DFT results

yttrium scandium aluminum nitride YSc2AlN4 [I4/mmm, No. 139] | GGA-PBEsol | wavenumber of the lowest-lying optical phonon at the Brillouin zone centre (negative if imaginary) -223.8 cm^-1
ZrPtSSe3 [Pm, No. 6] | DFT-LDA (remark: doubtful: it includes the strain energy of another functional's geometry) | E_form -0.87 eV/atom
barium strontium titanium oxide BaSrTi2O6 [P4/mmm, No. 123], P4/mmm order with 33% unlike pairs | DFT-LDA (remark: doubtful: it includes the strain energy of another functional's geometry) | energy difference ΔE with respect to the Fm-3m ordered configuration -7.488 meV atom⁻¹
MoZr2VN4 [P4mm] | DFT-LDA (remark: doubtful: it includes the strain energy of another functional's geometry) | E_form -1.72 eV/atom
niobium tungsten rhenium sulfide NbW2ReS8 [Pmm2, No. 25], +0.8% uniaxial strain along [001] | rev-vdW-DF2 | computed minimum direct band gap 1.284 eV
magnesium zinc oxide MgZn2O3 [Imm2, No. 44], +3% biaxial strain in the (001) plane, other dimensions held | HSE06@PBE | computed E_gap 2.96 eV; vs expt.: MgZn2O3 (alloy, P63mc): band gap 3.99 eV (film, optical transmission)
hafnium zirconium oxide HfZrO4 [P-4m2, No. 115] | CHGNet 0.3.0 (machine-learned potential) | volume per atom 11.5 Å^3/atom
Y3O4Cl [P4/mmm, No. 123] | GGA-PBE | effective mass of electrons 0.53 m0
Rb2KAsF6 [Fm-3m, No. 225], +0.75% shear strain between [001] and [110] | r²SCAN | mean nearest-neighbour (NN) spacing 2.322 angstrom | minimum first-shell distance around F 2.047 angstrom | maximum distance from F to its first-shell neighbors 2.047 angstrom
Be4TeO7 [F-43m, No. 216], -0.5% biaxial strain in the (111) plane | GGA-PBEsol (remark: doubtful) | hole conductivity effective mass (directional harmonic mean) 1.444 m0
magnesium lanthanum titanium oxide MgLa2TiO6 [R-3, No. 148] | r²SCAN+rVV10 (remark: doubtful: it includes the strain energy of another functional's geometry) | E_form -3.68 eV/atom
Ga-I, -1.6% uniaxial strain along [010] | MACE-MPA-0 (machine-learned potential) | strain energy 0.738 meV atom⁻¹ | uniaxial stress σ (positive in tension) -0.719 GPa
Pb2Bi2O5 [P21/c] | GGA-PBE | hole conductivity effective mass (directional harmonic mean) 1.192 m0
lanthanum aluminum oxide LaAlO3 [P3m1, No. 156] | GGA-PBE (remark: doubtful) | hole conductivity effective mass (directional harmonic mean) 1.156 m0
CoCuIn intermetallic [P3m1, No. 156], -1% biaxial strain in the (0001) plane | DFT-LDA | out-of-plane strain ε⊥ for the (0001) orientation 0.732 %
fcc Sn | PBE+D3(BJ) | electronic density of states near the Fermi level (within about 0.2 eV) 0.530 states/eV per atom | Fermi-surface average of vF 15.07 10⁵ m/s | Hill-averaged shear modulus GH 6.85 GPa | modulus of elasticity (Hill average) 19.66 GPa | single-crystal elastic constant C11 52.40 GPa | single-crystal elastic constant C12 50.46 GPa; vs expt.: Sn (I41/amd): shear modulus 17.2 GPa, Young's modulus 44.3 GPa (298 K)